Formula  Space group  Case  Theory  Remark  Result  lab value
triclinic C3H5N9  P-1, triclinic  at a pressure of 3 GPa  rVV10  doubtful  harmonic mean of the directional hole effective masses 4.540 m0  -
tetragonal HfAgBaKS4  P-42c, tetragonal  -  DFT (LDA)  -  harmonic mean of the directional hole effective masses 1.412 m0  -
ScBr2I  C2/m  +2.4% biaxial strain in the (001) plane, other dimensions held  DFT (LDA)  -  harmonic mean of the directional hole effective masses 0.893 m0  -
orthorhombic CaN6  Fddd, orthorhombic  (100)-plane biaxial strain: -2.4%  DFT (LDA)  doubtful  harmonic mean of the directional hole effective masses 4.259 m0  -
trigonal Al5InAs3P3  P3m1, trigonal  -  DFT (PBEsol)  -  harmonic mean of the directional hole effective masses 0.279 m0  -
rhombohedral ordered BiInSe1.5Te1.5  R3m, rhombohedral  -  r2SCAN+rVV10  -  harmonic mean of the directional hole effective masses 0.602 m0  -
orthorhombic potassium niobate  -  strained +1.5% in shear between [001] and [100]  hybrid DFT (HSE06)  doubtful  harmonic mean of the directional hole effective masses 1.526 m0  -
rhombohedral MgBa2N6C6O6  R-3, rhombohedral  -  mBJ  -  harmonic mean of the directional hole effective masses 4.726 m0  -
triclinic arsenic trisulfide (As2S3)  P-1, triclinic  +2% biaxial strain in (001), no Poisson relaxation  r2SCAN+D3(BJ)  -  harmonic mean of the directional hole effective masses 1.319 m0; strain energy 3.361 meV/atom; average in-plane stress (tensile positive) 1.124 GPa  -
orthorhombic strontium indate (SrIn2O4)  Ama2, orthorhombic  (001)-plane biaxial strain: +1.5%  DFT (PBEsol)  -  harmonic mean of the directional hole effective masses 1.190 m0; strain energy 2.281 meV/atom; average in-plane stress (tensile positive) 1.411 GPa  -
CuZnScO3  P3m1  -  optB88-vdW  doubtful: the gap is so narrow that the bands may be inverted  harmonic mean of the directional hole effective masses 5.744 m0  -
BaSrTl4Se4  P2/m  on the lattice of BaSrTl4S4  DFT (r2SCAN)  -  harmonic mean of the directional hole effective masses 0.288 m0  -
hexagonal Mo2WSe6  P-6m2, hexagonal  (0001)-plane biaxial strain: +1.5%  rev-vdW-DF2  -  harmonic mean of the directional hole effective masses 1.012 m0; strain energy 5.839 meV/atom; average in-plane stress (tensile positive) 2.984 GPa  -
tetragonal HfAl2BaO6  P4/mmm, tetragonal  -  TASK  -  harmonic mean of the directional hole effective masses 2.011 m0  -
ZnN6  C2  -2% biaxial strain in the (001) plane  optPBE-vdW  -  harmonic mean of the directional hole effective masses 1.816 m0  -
hexagonal germanium dioxide  -  -3% axial strain in the [0001] direction  MGGAC  doubtful  harmonic mean of the directional hole effective masses 3.527 m0  -
tetragonal ZrAl2BaO6  P4/mmm, tetragonal  -  LAK  -  harmonic mean of the directional hole effective masses 1.965 m0  -
tetragonal bismuth oxyselenide (Bi2O2Se)  I4/mmm, tetragonal  -1.5% axial strain in the [100] direction  DFT (LDA)  doubtful: the gap is so narrow that the bands may be inverted  harmonic mean of the directional hole effective masses 0.423 m0  unstrained Bi2O2Se (I4/mmm): hole mass 2.41 m_e (single crystal, longitudinal, ARPES)
triclinic CuAg2PO4  P1, triclinic  -1.6% axial strain in the [001] direction  DFT (PBEsol)  -  harmonic mean of the directional hole effective masses 2.287 m0; strain energy 0.786 meV/atom; stress along the uniaxial loading direction (positive for tension) -1.074 GPa  -
urea (CH4N2O)  P-421m, tetragonal  -  rMGGAC  -  harmonic mean of the directional hole effective masses 5.045 m0  -
tetragonal InNaGeS4  I-4, tetragonal  -  DFT (PBEsol)  -  harmonic mean of the directional hole effective masses 0.961 m0  -
triclinic C4Br4S3  P-1, triclinic  at a pressure of 1 GPa  DFT (LDA)  -  harmonic mean of the directional hole effective masses 2.805 m0  -
NaLiGeTeO6  R3  on the lattice of NaLiTiTeO6  DFT (r2SCAN)  doubtful  harmonic mean of the directional hole effective masses 4.451 m0  -
orthorhombic ordered In0.125Ga0.625Al0.25P0.25As0.75  Fmm2, orthorhombic  -  DFT (PBEsol)  -  harmonic mean of the directional hole effective masses 0.134 m0  -
monoclinic GaZnAgS3  Cm, monoclinic  (001)-plane biaxial strain: +2%  DFT (PBEsol)  doubtful  harmonic mean of the directional hole effective masses 1.163 m0  -
trigonal Zn3Mg3S2Se4  P3m1, trigonal  -  WC  -  harmonic mean of the directional hole effective masses 0.423 m0  -
monoclinic ThK4S4  C2/m, monoclinic  -  DFT (PBEsol)  doubtful  harmonic mean of the directional hole effective masses 1.733 m0  -
cubic perovskite potassium manganese chloride  -  (111)-plane biaxial strain: -1%  DFT (r2SCAN)  doubtful  harmonic mean of the directional hole effective masses 1.249 m0  -
CuAgSbO3  Pc  on the lattice of CuAgBiO3  BEEF-vdW  doubtful  harmonic mean of the directional hole effective masses 1.946 m0  -
tetragonal Ca2Sr2Sb2Se  I4/mmm, tetragonal  -  GLLB-SC  -  harmonic mean of the directional hole effective masses 0.405 m0  -
RbBaCl3  P4/mbm  -  DFT (PBEsol)  doubtful: two programs disagree under PBEsol  harmonic mean of the directional hole effective masses 2.324 m0  -
C7H5NO5  P-1  +1.5% biaxial strain in the (001) plane  rVV10  -  harmonic mean of the directional hole effective masses 4.829 m0; strain energy 0.388 meV/atom; average in-plane stress (tensile positive) 0.416 GPa  -